Calculated properties

Ni (nickel) [Fm-3m, #225] by PBE => elastic constant C12 157.4 GPa, elastic constant C44 129.4 GPa, highest spin magnetic moment among all atomic sites 0.640 μ_B, ν_VRH 0.293, longitudinal sound speed in the polycrystalline material 5.999 km/s, vt (polycrystal) 3.245 km/s; vs experiment: C12 154.9 GPa (fcc, 298 K), C44 122 GPa (fcc, single crystal), ordered moment 0.62 μB (for Ni, neutron scattering), Poisson's ratio 0.31 (fcc, 298 K), longitudinal speed of sound 5.81 km/s (298 K), transverse speed of sound 3080 m/s, or 3.08 km/s (fcc)